DFT results

HSE06 predicts that Ti substituting for V in Mg2InVO6 [R3] (1 in 4) has a computed maximum bandgap in the neighbourhood of the Fermi energy of 3.250 eV and a computed E_LUMO − E_HOMO of 0.000 eV.
evGW0@PBEsol gives V2O5 [Fdd2] a computed maximum bandgap in the neighbourhood of the Fermi energy of 5.819 eV and a computed E_LUMO − E_HOMO of 5.819 eV. When V2O5 (Pmmn) is measured, the band gap is 2.3 eV.
HSE06 gives Cu-site Ag in Cu2SrB2O6 [I4/mcm] (1 out of 8) (remark: not the ground state; doubtful) a computed maximum bandgap in the neighbourhood of the Fermi energy of 2.364 eV.
HSE06 gives a neutral missing K atom in CdAgKS2 [P2/c] (supercell of 30 atoms) a computed maximum bandgap in the neighbourhood of the Fermi energy of 2.921 eV and a computed E_LUMO − E_HOMO of 0.000 eV. Experiment gives undoped CdAgKS2 (alloy, P-3m1) a band gap of 1.92 eV (diffuse reflectance).
HSE06 gives neutral Zn on the Cd site (site 2 of 2) in Zn4Cd2MgS7 [Cm] (supercell of 28 atoms) a computed maximum bandgap in the neighbourhood of the Fermi energy of 2.974 eV and a computed E_LUMO − E_HOMO of 2.974 eV.
HSE06 predicts that a neutral missing Co atom in a sheet of CoCl3 (supercell of 32 atoms) (remark: doubtful: the cell isn't fully relaxed) has a computed maximum bandgap in the neighbourhood of the Fermi energy of 1.222 eV, a computed E_LUMO − E_HOMO of 0.410 eV, a M_tot per cell of 7 Bohr magnetons and a maximum site-projected spin moment of 3.048 Bohr magnetons.
HSE06 gives a neutral missing Rb atom (site 1 of 3) in Rb3FrSe2 [P-4m2] (supercell of 24 atoms) a computed maximum bandgap in the neighbourhood of the Fermi energy of 2.158 eV, a M_tot per cell of 1 Bohr magnetons and a maximum site-projected spin moment of 0.113 Bohr magnetons.
r2SCAN+SOC predicts that tetragonal SiS2 [I-42d] has a computed maximum bandgap in the neighbourhood of the Fermi energy of 3.541 eV and a computed E_LUMO − E_HOMO of 3.541 eV.
DD-r2SCANH predicts that a neutral Cl vacancy in RbNbAsO5Cl [P4/nmm] (36-atom cell) has a computed maximum bandgap in the neighbourhood of the Fermi energy of 3.609 eV, a computed E_LUMO − E_HOMO of 3.221 eV, a M_tot per cell of 1 Bohr magnetons and a maximum site-projected spin moment of 0.443 Bohr magnetons.
HISS predicts that the neutral Br self-interstitial in TlYGeBr6 [P312] (supercell of 27 atoms) has a computed maximum bandgap in the neighbourhood of the Fermi energy of 2.919 eV, a computed E_LUMO − E_HOMO of 0.868 eV, a M_tot per cell of 1 Bohr magnetons and a maximum site-projected spin moment of 0.240 Bohr magnetons.
HSE06 predicts that a neutral missing S atom (site 3 of 5) in Pt2Sn2S7Te [Cm] (supercell of 24 atoms) has a computed maximum bandgap in the neighbourhood of the Fermi energy of 0.313 eV and a computed E_LUMO − E_HOMO of 0.157 eV.
HSE06 gives a neutral missing S atom (site 1 of 6) in Zn7S6Te [Cm] (supercell of 42 atoms) a computed maximum bandgap in the neighbourhood of the Fermi energy of 2.063 eV and a computed E_LUMO − E_HOMO of 2.063 eV.